{"formula": "ScWN3", "sg": "Ama2", "case": "on the lattice of YWN3", "xc": "DFT-PBEsol", "remark": "without LO-TO splitting", "maximum zone-center phonon frequency (no LO-TO splitting) [cm^-1]": 944}
{"formula": "ordered Al1.5In0.5SiO5", "sg": "Pnn2", "xc": "DFT-r2SCAN", "remark": "without LO-TO splitting", "maximum zone-center phonon frequency (no LO-TO splitting) [cm^-1]": 1046}
{"formula": "K3AuO2", "sg": "Ibam", "xc": "SevenNet-l3i5 (machine-learned potential)", "remark": "without LO-TO splitting", "maximum zone-center phonon frequency (no LO-TO splitting) [cm^-1]": 408}
{"formula": "LiScNiSn", "sg": "F-43m", "xc": "MACE-MPA-0+D3(BJ) (machine-learned potential)", "remark": "without LO-TO splitting", "maximum zone-center phonon frequency (no LO-TO splitting) [cm^-1]": 437}
{"formula": "Ti2VZn", "sg": "P4/mmm", "xc": "DFT-PBEsol", "remark": "without LO-TO splitting", "maximum zone-center phonon frequency (no LO-TO splitting) [cm^-1]": 274}
{"formula": "ordered W0.5Mo0.5O2", "sg": "R3m", "xc": "vdW-DF-C09", "remark": "without LO-TO splitting", "maximum zone-center phonon frequency (no LO-TO splitting) [cm^-1]": 734}
{"formula": "ordered Ba0.5Sr0.5Bi5", "sg": "C2/m", "xc": "PET-OMat-S (machine-learned potential)", "remark": "doubtful: it relaxed to a cell whose proportions differ from the given one's by over 8%; without LO-TO splitting", "maximum zone-center phonon frequency (no LO-TO splitting) [cm^-1]": 97}
{"formula": "NaMgAsO4", "sg": "I-4", "xc": "PET-OMat-S+D3(BJ) (machine-learned potential)", "remark": "without LO-TO splitting", "maximum zone-center phonon frequency (no LO-TO splitting) [cm^-1]": 813}
{"formula": "CrTiSi3C5", "sg": "P3m1", "case": "+1% biaxial strain in the (0001) plane, other dimensions held", "xc": "DFT-PBEsol", "remark": "without LO-TO splitting", "maximum zone-center phonon frequency (no LO-TO splitting) [cm^-1]": 796}
{"formula": "CsSrCO3F", "sg": "P-6m2", "case": "+1.5% biaxial strain in the (11-20) plane", "xc": "r2SCAN+D3(BJ)-ATM", "remark": "without LO-TO splitting", "maximum zone-center phonon frequency (no LO-TO splitting) [cm^-1]": 1451}
{"formula": "Sn3S2Se2Te2", "sg": "P3m1", "xc": "optB88-vdW", "remark": "without LO-TO splitting", "maximum zone-center phonon frequency (no LO-TO splitting) [cm^-1]": 270}
{"formula": "2H-SiC", "sg": "P63mc", "case": "+4.5% shear strain between [11-20] and [1-100]", "xc": "DFT-r2SCAN", "remark": "without LO-TO splitting", "maximum zone-center phonon frequency (no LO-TO splitting) [cm^-1]": 848, "experiment": "unstrained SiC (3-layer polytype, F-43m): highest zone-centre phonon = 795 cm⁻¹ (Raman)"}
{"formula": "Cd4SnSe3Te2", "sg": "R3m", "xc": "PET-OMAD-S (machine-learned potential)", "remark": "without LO-TO splitting", "maximum zone-center phonon frequency (no LO-TO splitting) [cm^-1]": 152}
{"formula": "Li2NaInCl6", "sg": "R3", "case": "-2.4% biaxial strain in the (10-10) plane", "xc": "DFT-PBEsol", "remark": "without LO-TO splitting", "maximum zone-center phonon frequency (no LO-TO splitting) [cm^-1]": 301}
{"formula": "TiRuAl2", "sg": "F-43m", "case": "at 12 GPa", "xc": "DFT-PBEsol", "remark": "without LO-TO splitting", "maximum zone-center phonon frequency (no LO-TO splitting) [cm^-1]": 416}
{"formula": "VP4", "sg": "C2/m", "xc": "PET-OMat-S (machine-learned potential)", "remark": "without LO-TO splitting", "maximum zone-center phonon frequency (no LO-TO splitting) [cm^-1]": 452}